Simulation summary

compound	space group	functional	result	experimental value
K$_2$NaNbO$_4$	I-4, tetragonal	GGA-PBEsol	Voigt–Reuss–Hill shear modulus 9.81 GPa; VRH Young's modulus 26.70 GPa; elastic stiffness coefficient c$_{11}$ 64.07 GPa; elastic stiffness coefficient c$_{12}$ 27.74 GPa; elastic stiffness coefficient c$_{13}$ 33.64 GPa	-
HfSe$_6$SnZr	P312, trigonal	rVV10	Voigt–Reuss–Hill shear modulus 16.45 GPa; VRH Young's modulus 42.59 GPa; elastic stiffness coefficient c$_{11}$ 86.10 GPa; elastic stiffness coefficient c$_{12}$ 28.02 GPa; elastic stiffness coefficient c$_{13}$ 19.19 GPa; elastic stiffness coefficient c$_{33}$ 36.65 GPa	-
Br$_4$CaI$_2$Th	C2, monoclinic	rVV10	Voigt–Reuss–Hill shear modulus 9.34 GPa; VRH Young's modulus 23.77 GPa; highest Gamma-point phonon wavenumber of the calculated cell 203.7 1/cm; formation energy referenced to the C2/m phases of CaThI$_6$ and CaThBr$_6$ -1.449 meV atom⁻¹; Voigt-Reuss-Hill Poisson ratio ν$_{VRH}$ 0.272	-
ordered MgSn$_{0.5}$Si$_{0.5}$O$_3$	C2/m, monoclinic	GGA-PBEsol	Voigt–Reuss–Hill shear modulus 53.01 GPa; VRH Young's modulus 144.0 GPa; highest Gamma-point phonon wavenumber of the calculated cell 732.3 1/cm; Voigt-Reuss-Hill Poisson ratio ν$_{VRH}$ 0.358; polycrystalline longitudinal sound velocity 6.877 km/s; transverse acoustic velocity v$_T$ in polycrystalline form 3.232 km/s	-
BCdMg$_2$N$_3$	P6$_3$/mmc, hexagonal	GAM	Voigt–Reuss–Hill shear modulus 33.41 GPa; VRH Young's modulus 89.09 GPa; elastic stiffness coefficient c$_{11}$ 131.1 GPa; elastic stiffness coefficient c$_{12}$ 81.75 GPa; elastic stiffness coefficient c$_{13}$ 41.60 GPa; elastic stiffness coefficient c$_{33}$ 212.8 GPa	-
MoIrGeSi	Cmmm	SevenNet-l3i5 (machine-learned potential)	Voigt–Reuss–Hill shear modulus 47.88 GPa; VRH Young's modulus 134.2 GPa; Voigt-Reuss-Hill Poisson ratio ν$_{VRH}$ 0.401; polycrystalline longitudinal sound velocity 5.104 km/s; transverse acoustic velocity v$_T$ in polycrystalline form 2.072 km/s; Debye temperature derived from elastic moduli 286.6 K	-
Hf$_2$Sb$_3$Sn	P-4m2, tetragonal	PET-OMAD-S (machine-learned potential)	Voigt–Reuss–Hill shear modulus 51.34 GPa; VRH Young's modulus 129.8 GPa; elastic stiffness coefficient c$_{11}$ 135.0 GPa; elastic stiffness coefficient c$_{12}$ 83.14 GPa; elastic stiffness coefficient c$_{13}$ 51.32 GPa; elastic stiffness coefficient c$_{33}$ 185.0 GPa	-
HfNa$_2$S$_3$SeZn	Cm, monoclinic	PET-OMAD-S (machine-learned potential)	Voigt–Reuss–Hill shear modulus 7.30 GPa; VRH Young's modulus 20.58 GPa; Voigt-Reuss-Hill Poisson ratio ν$_{VRH}$ 0.409; polycrystalline longitudinal sound velocity 3.532 km/s; transverse acoustic velocity v$_T$ in polycrystalline form 1.389 km/s; Debye temperature derived from elastic moduli 159.2 K	-
α-Ga$_2$O$_3$	R-3c, rhombohedral	GGA-PBEsol	Voigt–Reuss–Hill shear modulus 94.88 GPa; VRH Young's modulus 248.7 GPa; energy difference ΔE with respect to the C2/m phase 8.68 meV atom⁻¹; Voigt-Reuss-Hill Poisson ratio ν$_{VRH}$ 0.310; polycrystalline longitudinal sound velocity 7.348 km/s	Ga2O3 (C2/m): Poisson's ratio 0.31 (single crystal, resonant ultrasound spectroscopy); Ga2O3 (R-3c): Young's modulus 283.4 GPa (film, (0001) face, nanoindentation); Ga2O3 (β, C2/m): shear modulus 88 GPa (single crystal)
Cu$_2$HfSc	I4/mmm, tetragonal	PET-OMat-S (machine-learned potential)	Voigt–Reuss–Hill shear modulus 42.24 GPa; VRH Young's modulus 112.1 GPa; elastic stiffness coefficient c$_{11}$ 171.2 GPa; elastic stiffness coefficient c$_{12}$ 63.65 GPa; elastic stiffness coefficient c$_{13}$ 88.08 GPa; elastic stiffness coefficient c$_{33}$ 147.2 GPa	-
NiTa$_3$	Pm-3n, cubic	HSE	Voigt–Reuss–Hill shear modulus 102.6 GPa; VRH Young's modulus 265.6 GPa; elastic stiffness coefficient c$_{11}$ 432.3 GPa; elastic stiffness coefficient c$_{12}$ 106.8 GPa; elastic stiffness coefficient c$_{44}$ 74.68 GPa; highest Gamma-point phonon wavenumber of the calculated cell 283.3 1/cm	-
Ti2TaMo3	P4mm	EAM (force field)	Voigt–Reuss–Hill shear modulus 83.48 GPa; VRH Young's modulus 218.3 GPa; elastic stiffness coefficient c$_{11}$ 284.3 GPa; elastic stiffness coefficient c$_{12}$ 146.0 GPa; elastic stiffness coefficient c$_{13}$ 146.5 GPa; elastic stiffness coefficient c$_{33}$ 254.6 GPa	-
ZrVSb	I4/mmm	SevenNet-l3i5 (machine-learned potential)	Voigt–Reuss–Hill shear modulus 47.56 GPa; VRH Young's modulus 128.4 GPa; elastic stiffness coefficient c$_{11}$ 171.1 GPa; elastic stiffness coefficient c$_{12}$ 120.1 GPa; elastic stiffness coefficient c$_{13}$ 116.1 GPa; elastic stiffness coefficient c$_{33}$ 260.0 GPa	-
BGa$_3$N$_2$P$_2$	Pm, monoclinic	PET-OMat-S (machine-learned potential)	Voigt–Reuss–Hill shear modulus 80.08 GPa; VRH Young's modulus 196.6 GPa; Voigt-Reuss-Hill Poisson ratio ν$_{VRH}$ 0.228; empirical Vickers hardness estimate 12.09 GPa; polycrystalline longitudinal sound velocity 7.009 km/s; transverse acoustic velocity v$_T$ in polycrystalline form 4.163 km/s	-
As$_2$Be$_2$Mg	P-3m1, trigonal	GGA-PBEsol	Voigt–Reuss–Hill shear modulus 47.47 GPa; VRH Young's modulus 119.0 GPa; elastic stiffness coefficient c$_{11}$ 171.9 GPa; elastic stiffness coefficient c$_{12}$ 43.61 GPa; elastic stiffness coefficient c$_{13}$ 34.40 GPa	-
ordered Sn$_{0.5}$Si$_{0.25}$Ge$_{0.25}$Se$_2$	P-1, triclinic	PET-OMat-S+D3(BJ) (machine-learned potential)	Voigt–Reuss–Hill shear modulus 18.15 GPa; VRH Young's modulus 47.10 GPa; highest Gamma-point phonon wavenumber of the calculated cell 336.3 1/cm; formation energy referenced to the C2/m phases of SnGeSe$_4$ and SnSiSe$_4$ 0.253 meV atom⁻¹; Voigt-Reuss-Hill Poisson ratio ν$_{VRH}$ 0.298	-
AlCuPt	Imm2, orthorhombic	PET-OMat-S (machine-learned potential)	Voigt–Reuss–Hill shear modulus 56.04 GPa; VRH Young's modulus 150.9 GPa; Voigt-Reuss-Hill Poisson ratio ν$_{VRH}$ 0.346; polycrystalline longitudinal sound velocity 4.563 km/s; transverse acoustic velocity v$_T$ in polycrystalline form 2.212 km/s; Debye temperature derived from elastic moduli 308.5 K	-
SeSr	P6$_3$/mmc, hexagonal	GGA-PBEsol	Voigt–Reuss–Hill shear modulus 26.67 GPa; VRH Young's modulus 66.68 GPa; elastic stiffness coefficient c$_{11}$ 73.80 GPa; elastic stiffness coefficient c$_{12}$ 31.58 GPa; elastic stiffness coefficient c$_{13}$ 22.40 GPa	-
zinc-blende InP	-	r²SCAN	Voigt–Reuss–Hill shear modulus 34.65 GPa; VRH Young's modulus 88.90 GPa; elastic stiffness coefficient c$_{11}$ 98.13 GPa; elastic stiffness coefficient c$_{12}$ 53.30 GPa; elastic stiffness coefficient c$_{44}$ 46.40 GPa; Voigt-Reuss-Hill Poisson ratio ν$_{VRH}$ 0.283	shear modulus 34.3 GPa (isotropic average of measured elastic constants), Young's modulus 89 GPa, C11 102.2 GPa (zinc blende, 300 K), C12 57.6 GPa (cubic ZnS structure), C44 46 GPa, Poisson's ratio 0.36
ordered Ba$_{0.5}$Sr$_{0.5}$InN	Imma, orthorhombic	PET-OMAD-S (machine-learned potential)	Voigt–Reuss–Hill shear modulus 30.92 GPa; VRH Young's modulus 78.11 GPa; highest Gamma-point phonon wavenumber of the calculated cell 574.7 1/cm; formation energy referenced to the P4/nmm phases of SrInN and BaInN 18.56 meV atom⁻¹; Voigt-Reuss-Hill Poisson ratio ν$_{VRH}$ 0.263; polycrystalline longitudinal sound velocity 3.968 km/s	-
CIn$_2$O	I-42d, tetragonal	SevenNet-0 (machine-learned potential)	Voigt–Reuss–Hill shear modulus 33.81 GPa; VRH Young's modulus 91.53 GPa; elastic stiffness coefficient c$_{11}$ 128.4 GPa; elastic stiffness coefficient c$_{12}$ 91.82 GPa; elastic stiffness coefficient c$_{13}$ 89.10 GPa; elastic stiffness coefficient c$_{33}$ 141.6 GPa	-
HfZr2As4	I-42d	PET-OMAD-S (machine-learned potential)	Voigt–Reuss–Hill shear modulus 62.05 GPa; VRH Young's modulus 159.1 GPa; highest Gamma-point phonon wavenumber of the calculated cell 214.5 1/cm; formation energy referenced to the I-43d phases of Hf$_3$As$_4$ and Zr$_3$As$_4$ 0.290 meV atom⁻¹; Voigt-Reuss-Hill Poisson ratio ν$_{VRH}$ 0.282; polycrystalline longitudinal sound velocity 4.955 km/s	-
RbTaF6	Fm-3m	GGA-PBEsol	Voigt–Reuss–Hill shear modulus 4.56 GPa; VRH Young's modulus 12.25 GPa; elastic stiffness coefficient c$_{11}$ 33.57 GPa; elastic stiffness coefficient c$_{12}$ 2.62 GPa; elastic stiffness coefficient c$_{44}$ 1.35 GPa	-
KRb2Nb3O9	P3m1	PET-MAD-S 1.6 (machine-learned potential)	Voigt–Reuss–Hill shear modulus 31.33 GPa; VRH Young's modulus 84.71 GPa; highest Gamma-point phonon wavenumber of the calculated cell 819.7 1/cm; formation energy referenced to the R3m phases of KNbO$_3$ and RbNbO$_3$ 1.966 meV atom⁻¹; Voigt-Reuss-Hill Poisson ratio ν$_{VRH}$ 0.352; polycrystalline longitudinal sound velocity 5.151 km/s	-